## monoclinic SnTiCa2O6 in P2_1/c, No. 14
r2SCAN results
mean atomic volume: 12 Å3/atom

## hexagonal PdBa2SiC6 in P-6m2, No. 187
r2SCAN results
mean atomic volume: 16 Å3/atom

## NaLi4InO4 in P2/c
r2SCAN+rVV10 results
mean atomic volume: 10 Å3/atom

## tetragonal Yb2La2Sb3 in I-4, No. 82
r2SCAN results
mean atomic volume: 31 Å3/atom

## orthorhombic VNbO5 in Pmn2_1, No. 31
r2SCAN+D4 results
mean atomic volume: 13 Å3/atom

## orthorhombic In4Na16S7 in Cmmm, No. 65
r2SCAN+rVV10 results
mean atomic volume: 23 Å3/atom

## MgH2 in I41/amd
r2SCAN results
mean atomic volume: 11 Å3/atom
experiment: MgH2 (P42/mnm): volume 10.27 Å³/atom (diffraction)

## tetragonal DyOBr in P4/nmm, No. 129
r2SCAN+D4 results
mean atomic volume: 20 Å3/atom

## hexagonal SnNaN in P6_3mc, No. 186
r2SCAN results
mean atomic volume: 17 Å3/atom
experiment: volume 17.44 Å³/atom (220 K, diffraction)

## orthorhombic CuNa2CsO2 in Pnnm, No. 58
r2SCAN results
mean atomic volume: 19 Å3/atom

## tetragonal BeBaAs2 in I4/mmm, No. 139
r2SCAN+rVV10 results
mean atomic volume: 23 Å3/atom

## rhombohedral PbTeI6 in R3, No. 146
rev-vdW-DF2 results
mean atomic volume: 42 Å3/atom

## cubic BiCuZr in F-43m, No. 216
PBE results
mean atomic volume: 22 Å3/atom

## cubic GaFe3H in Pm-3m, No. 221
r2SCAN results
mean atomic volume: 10 Å3/atom

## BaAg5 in P6/mmm
r2SCAN results
mean atomic volume: 23 Å3/atom
experiment: volume 21.94 Å³/atom (diffraction)

## tetragonal Bi3Ba2Li in P4/nmm, No. 129
r2SCAN+rVV10 results
mean atomic volume: 34 Å3/atom